Computed values

TaNbC2 in P-6m2, (11-20) surface, 6.0 Å film / PBE (remark: doubtful: it includes the strain energy of another functional's geometry) / surface energy γ 2.51 J/m2
Mg2AsI in R3m, (11-20) surface, 6.6 Å film / LDA (remark: doubtful: the cell's symmetry or starting geometry may have kept it from a lower structure) / valence band maximum below the vacuum level 5.11 eV
ordered W₀.₅Mo₁.₅N (100) surface in Imm2, No. 44, 4.2 Å film / r2SCAN+rVV10 (remark: doubtful) / near-Fermi-level density of states (DOS, window half-width ≈ 0.2 eV) 0.780 states/eV per atom
PdAg2 in C2/m, (100) surface, 9.2 Å film / PBEsol / mean NN distance 2.769 Å / slab thickness between the outermost nuclei 7.008 Å / smallest interatomic separation 2.744 Å
CaC₂ (001) surface in Cmcm, No. 63, 11.9 Å film / rSCAN (remark: doubtful: it includes the strain energy of another functional's geometry) / surface energy γ 1.04 J/m2
α-PbO2-type GeO₂ (001) surface, 4.8 Å film / PBE / calculated band gap Eg 3.50 eV; vs observed: bulk GeO2 (rutile, P42/mnm): band gap 4.68 eV (10 K, optical absorption)
In3Al2AsP4 in Cm / GFN1-xTB (tight binding) / Hill shear modulus 27.57 GPa / E_Hill 72.55 GPa / highest zone-center phonon frequency of the computed cell 424.5 1/cm / Voigt-Reuss-Hill Poisson ratio ν_VRH 0.316 / hardness (Vickers, empirical estimate) 4.163 GPa / longitudinal acoustic velocity (polycrystalline average) 4.982 km/s
D022 NbPd₃ in I4/mmm, No. 139, neutral vacant Nb site, 36-atom cell, Nb-rich / PET-OMAD-S (machine-learned potential) / energy of formation 2.51 eV